Simulation summary

| formula | symmetry | functional | volume [Å³ per atom] | measured |
|---|---|---|---|---|
| Ba₂ScGaO₅ (barium scandium gallium oxide) | No. 74 | r2SCAN | 15.3 | - |
| Sc₃P₂ (scandium phosphide) | No. 62 | r2SCAN | 18.9 | - |
| ScGaO₃ (scandium gallium oxide) | No. 185 | r2SCAN | 10.9 | - |
| Sc₂InS (scandium indium sulfide) | No. 166 | r2SCAN | 20.9 | - |
| Ca2MgAsP | Cmc21 | r2SCAN | 24.5 | - |
| HgO₂ (mercury oxide) | No. 12 | r2SCAN+rVV10 | 14.2 | HgO2 (Pbca): volume 14.62 Å³/atom (diffraction) |
| Ti₃O (titanium oxide) | No. 163 | r2SCAN | 13.5 | volume 13.72 Å³/atom (diffraction) |
| LiMg₄Os₂H₁₃ (lithium magnesium osmium hydride) | No. 194 | r2SCAN | 8.8 | - |
| Th2S3-type Ti₂O₃ | - | r2SCAN+U | 9.2 | Ti2O3 (R-3c): volume 10.53 Å³/atom (diffraction) |
| Ba5Nb2O9(O2) | C2/c | r2SCAN | 16.2 | - |
| NaAgF₄ (sodium silver fluoride) | No. 140 | r2SCAN | 13.2 | volume 13.50 Å³/atom (diffraction) |
| Mg2MnF6 | P-31m | r2SCAN+U | 11.5 | - |
| CsPd₂F₅ (cesium palladium fluoride) | No. 74 | r2SCAN | 17.2 | volume 17.03 Å³/atom (diffraction) |
| SrAgF₄ (strontium silver fluoride) | No. 140 | r2SCAN | 15.4 | - |
| K2TiS3 | C2/c | r2SCAN+rVV10 | 25.9 | - |
| CdZn₄Te₅ (cadmium zinc telluride) | No. 156 | r2SCAN+rVV10 | 29.4 | - |
| Mg₃MnO₂(BO₃)₂ | No. 12 | r2SCAN+U | 9.3 | - |
| BaVO3Cl | Pnma | r2SCAN | 17.1 | - |
| Zn(AsF6)F | Imma | r2SCAN | 14.1 | - |
| Ga4V2O9 | P-3c1 | r2SCAN+U | 9.9 | - |
| BaNiRuO₆ (barium nickel ruthenium oxide) | No. 5 | r2SCAN+U | 14.1 | - |
| La₂CuSbS₅ | No. 46 | r2SCAN | 21.7 | - |
| NaHF₂ | No. 166 | r2SCAN | 11.6 | volume 11.98 Å³/atom (diffraction) |
| BaP (barium phosphide) | No. 189 | r2SCAN+rVV10 | 33.0 | - |
| PbZrO₃ (lead zirconium oxide) | No. 8 | r2SCAN | 14.6 | PbZrO3 (Pbam): volume 14.27 Å³/atom (100 K, diffraction) |
| Ho₂CuGe₄O₁₂ | No. 2 | r2SCAN | 13.1 | volume 13.06 Å³/atom (diffraction) |
| pyrite-type MgF₂ | - | r2SCAN | 10.0 | MgF2 (P42/mnm): volume 10.87 Å³/atom (diffraction) |
| InCr₅Se₈ (indium chromium selenide) | No. 8 | r2SCAN | 21.8 | - |
| V₂SiO₇ | No. 205 | r2SCAN | 13.5 | - |
| matlockite-type BaBrF | No. 129 | r2SCAN+rVV10 | 24.9 | volume 25.20 Å³/atom (diffraction) |
| HgCdS₂ (mercury cadmium sulfide) | No. 33 | r2SCAN+rVV10 | 25.3 | - |
| TlSrPS4 | Pnma | r2SCAN+rVV10 | 25.3 | volume 25.50 Å³/atom (293 K, diffraction) |